DFT results

Pt2Ge2TeSe (P2_1), -1% [010] uniaxial strain
functional: PET-OMAD-S (machine-learned potential)
volume per atom: 19.3 Å^3/atom

AgAuCl4 (silver tetrachloroaurate) (C2/m)
functional: rev-vdW-DF2
volume per atom: 26.2 Å^3/atom
measured: AgAuCl4 (C2/c): volume = 24.88 Å³/atom (diffraction)

Cu2HgGeS2Te2 (C2)
functional: r2SCAN
volume per atom: 24.0 Å^3/atom

CuCo7 (P-6m2)
functional: r2SCAN
volume per atom: 10.8 Å^3/atom

Ba4PbO5 (I4)
functional: SevenNet-0 (machine-learned potential)
volume per atom: 21.5 Å^3/atom

Sc6Zn6SnPb2 (C2/m), at 3 GPa
functional: MACE-MPA-0 (machine-learned potential)
volume per atom: 19.2 Å^3/atom

Sc4In3Te (Cmmm)
functional: PET-OMat-S (machine-learned potential)
volume per atom: 25.5 Å^3/atom

Pb3Sn2SSe4 (R3m), (0001) plane strained biaxially by -4.5%
functional: MACE-MPA-0 (machine-learned potential)
volume per atom: 27.5 Å^3/atom

WNi7 (P-6m2), +3% [1-100] uniaxial strain
functional: PBEsol
volume per atom: 11.1 Å^3/atom

MgAu5 (P-62m)
functional: OFR2
volume per atom: 17.0 Å^3/atom

Mg4La4Li3CdIn4 (P-43m)
functional: PET-OMat-S (machine-learned potential)
volume per atom: 25.7 Å^3/atom

CdSiBr6 (R-3)
functional: PBEsol
volume per atom: 26.4 Å^3/atom